Calculated properties

compound & space group & system & method & remark & result & observed \\
\hline
zincblende zinc sulfide & - & - & HSE & - & calculated lowest direct bandgap 3.297 eV & band gap 3.6 eV (sphalerite, at Γ) \\
trigonal W2S3Te & P3m1 & uniaxially strained by +2% along [11-20], zero transverse strain & HSE06+D3(BJ) & - & calculated lowest direct bandgap 1.203 eV & - \\
BaMgTe2 & R-3m & - & r²SCAN & - & calculated lowest direct bandgap 2.360 eV & - \\
ilmenite-type zinc metasilicate & R-3 & at a pressure of 10 GPa & HSE & - & calculated lowest direct bandgap 6.704 eV & - \\
rhombohedral ZnIn4Sb4S & R3m & - & HSE & - & calculated lowest direct bandgap 0.261 eV & - \\
RbKHgTe & F-43m & - & DD-RSH-CAM & - & calculated lowest direct bandgap 2.691 eV & - \\
Li3N & Pm-3m & +1.5% uniaxial strain along [001] & r²SCAN0 & - & calculated lowest direct bandgap 3.468 eV & - \\
rhombohedral NaTe & R3m & - & HSE & - & calculated lowest direct bandgap 0.913 eV & - \\
K4H2ClBr & P2/m & +1.5% biaxial strain in the (001) plane & DD-RSH-CAM & - & calculated lowest direct bandgap 6.692 eV & - \\
Pb5SSe4 & C2/m & - & HSE12s & - & calculated lowest direct bandgap 0.703 eV & - \\
rhombohedral Ca4As2HI & R-3m & - & HSE & - & calculated lowest direct bandgap 2.532 eV & - \\
orthorhombic hafnium oxide (HfO2) & Pca21 & -3% (001) biaxial strain & HSE & - & calculated lowest direct bandgap 6.042 eV & unstrained HfO2 (phase not stated): smallest direct gap 5.9 eV \\
Cs2HfBr5I & I4mm & +2% uniaxial strain along [110], other dimensions held & HSE & - & calculated lowest direct bandgap 3.830 eV & - \\
triclinic CuPbAsO4 & P-1 & +0.75% (001) biaxial strain & GGA-PBEsol & doubtful: a label or description may not fit the structure that was computed & calculated lowest direct bandgap 2.034 eV & - \\
alpha-nitrogen & Pa-3 & at a pressure of 4.5 GPa & r²SCAN+rVV10 & - & calculated lowest direct bandgap 7.000 eV & N2 (Pa-3): optical gap 8.5 eV (film, 6 K, VUV absorption) \\
orthorhombic YSc2InN4 & Cmmm & -0.5% (001) biaxial strain & WC & - & calculated lowest direct bandgap 0.695 eV & - \\
hexagonal magnesium sulfide (MgS) & P63mc & starting from the P63mc structure & r²SCAN & - & calculated lowest direct bandgap 4.156 eV & - \\
trigonal ScTlGeBr6 & P312 & using the ScTlGeCl6 cell parameters & CAM-B3LYP & - & calculated lowest direct bandgap 6.075 eV & - \\
trigonal HfZrTi2S8 & P3m1 & uniaxially strained by -2% along [11-20] & HISS & - & calculated lowest direct bandgap 1.608 eV & - \\
cubic aluminum arsenate (AlAsO4) & F-43m & - & GGA-PBEsol & - & calculated lowest direct bandgap 3.803 eV & - \\
tetragonal AgZn2AlO4 & I-42m & - & HSE & - & calculated lowest direct bandgap 2.386 eV; orientationally averaged effective hole mass (harmonic average) 2.046 m₀ & - \\
alpha-CO & P213 & at 1.5 GPa & r²SCAN+D3(BJ)-ATM & - & calculated lowest direct bandgap 6.122 eV & - \\
tetragonal BaSrWMoO8 & I-4 & - & HSE & - & calculated lowest direct bandgap 5.784 eV & - \\
rhombohedral Mg2HgZn2Se5 & R3m & - & HSE & - & calculated lowest direct bandgap 1.550 eV & - \\